In2GaAs2Sb (P-3m1), (0001)-plane biaxial strain: -2.4%, cell clamped out of plane / MACE-MPA-0 (machine-learned potential) (remark: without LO-TO splitting) / highest Γ-point phonon frequency 143 1/cm
CdCl2-type NiCl2 (R-3m), (0001)-plane biaxial strain: +2%, cell clamped out of plane / r2SCAN meta-GGA / maximum local spin moment 1.609 μ_B; vs experiment: unstrained NiCl2 (R-3m): ordered moment 2.11 μB (for Ni)
tetragonal PbTiO3, +0.75% (100) biaxial strain / GW (G0W0 from PBE) / calculated E_gap 3.4 eV
Ni3TeO6 (R3), antiferromagnetic order between adjacent (10-10) planes / r2SCAN meta-GGA / volume 10 Å3/atom; vs experiment: Ni3TeO6 (R3): volume 10.34 Å³/atom (diffraction)
Ag2Cd (I4/mmm), +0.75% (001) biaxial strain / GGA-PBEsol / strain along the (001) plane normal -0.953 %
CaGa4O7 (C2/c) / PET-MAD-S 1.6 (machine-learned potential) / volume 14 Å3/atom; vs experiment: volume 13.36 Å³/atom (diffraction)
α-Si3N4, -1.5% (11-20) biaxial strain / GGA-PBEsol / electron effective mass 0.68 m_0; vs experiment: Si3N4 (amorphous): electron mass 0.5 m_e (film, approximate value)
ordered MnS0.5Se0.5 (R-3m), +1.5% (0001) biaxial strain / r2SCAN meta-GGA / maximum local spin moment 4.362 μ_B / strain-induced change in total energy 3.532 meV atom⁻¹ / mean in-plane stress (negative in compression) 2.145 GPa